Calculated properties

Compound	Space group	System	Theory	Remark	Result	measured
K2Li3Br5	C2/m	neutral Br vacancy (VBr) (site 2 of 3), supercell of 30 atoms	DD-RSH-CAM	-	computed widest band gap in the vicinity of the Fermi level 4.312 eV; computed E_LUMO − E_HOMO 2.259 eV; cell spin magnetic moment 1 μB; largest atomic spin magnetic moment 0.019 μB	-
Hg2Mo2O7	P-1	Ag incorporated on the Hg sublattice (AgHg) (site 2 of 2), 1/8 substitution	rMS-RPBEl	-	computed widest band gap in the vicinity of the Fermi level 1.210 eV; computed E_LUMO − E_HOMO 0.183 eV	-
cubic pyrochlore calcium pyroniobate	-	Bi incorporated on the Ca sublattice (BiCa), 1/8 substitution	WC	-	computed widest band gap in the vicinity of the Fermi level 1.696 eV; computed E_LUMO − E_HOMO 0.000 eV	undoped Ca2Nb2O7 (phase not stated): band gap = 4.3 eV (powder)
InAlPAs	P-4m2	-	DD-r2SCANH	-	computed widest band gap in the vicinity of the Fermi level 2.192 eV; computed E_LUMO − E_HOMO 2.192 eV	-
Mo4S7Te	P3m1	neutral S vacancy (VS) (site 3 of 7), supercell of 36 atoms	HSE06+D3(BJ)	-	computed widest band gap in the vicinity of the Fermi level 0.227 eV; computed E_LUMO − E_HOMO 0.227 eV	-
HgZnTe2	P1	neutral Zn self-interstitial (Zn_i), supercell of 24 atoms	HSE	-	computed widest band gap in the vicinity of the Fermi level 0.304 eV; computed E_LUMO − E_HOMO 0.304 eV	-
In5AlP5As	Pm	neutral Al-on-In antisite (site 5 of 5), 24-atom cell	HSE	-	computed widest band gap in the vicinity of the Fermi level 1.514 eV; computed E_LUMO − E_HOMO 1.514 eV	-
Pb3O4	P42/mbc	As substituting for O (site 1 of 2), 1 in 16	HSE	-	computed widest band gap in the vicinity of the Fermi level 1.381 eV; computed E_LUMO − E_HOMO 1.381 eV; cell spin magnetic moment 1 μB; largest atomic spin magnetic moment 0.518 μB	undoped Pb3O4 (red lead, P42/mbc): band gap = 2.25 eV
CsCr5S8	C2/m	Cl incorporated on the S sublattice (ClS) (site 1 of 4), 1/16 substitution	HSE	not the ground state	computed widest band gap in the vicinity of the Fermi level 1.115 eV; computed E_LUMO − E_HOMO 0.141 eV; cell spin magnetic moment 31 μB; largest atomic spin magnetic moment 3.325 μB	-
In4Al3P5Sb2	Cm	S incorporated on the Sb sublattice (SSb) (next to 3 Al and 1 In), 1/4 substitution	HSE	-	computed widest band gap in the vicinity of the Fermi level 0.707 eV; computed E_LUMO − E_HOMO 0.000 eV	-
Sr2CaMoO6	P21/c	Mg incorporated on the Ca sublattice (MgCa), 1/4 substitution	GGA-PBEsol	-	computed widest band gap in the vicinity of the Fermi level 2.392 eV; computed E_LUMO − E_HOMO 2.392 eV	undoped Sr2CaMoO6 (P21/c): optical gap = 2.7 eV (at room temperature, from the onset of optical absorption)
delafossite silver indium oxide	-	Sc incorporated on the Ag sublattice (ScAg), 1/7 substitution	r2SCAN+rVV10	-	computed widest band gap in the vicinity of the Fermi level 0.736 eV; computed E_LUMO − E_HOMO 0.166 eV	undoped AgInO2 (α, delafossite, R-3m): band gap = 1.92 eV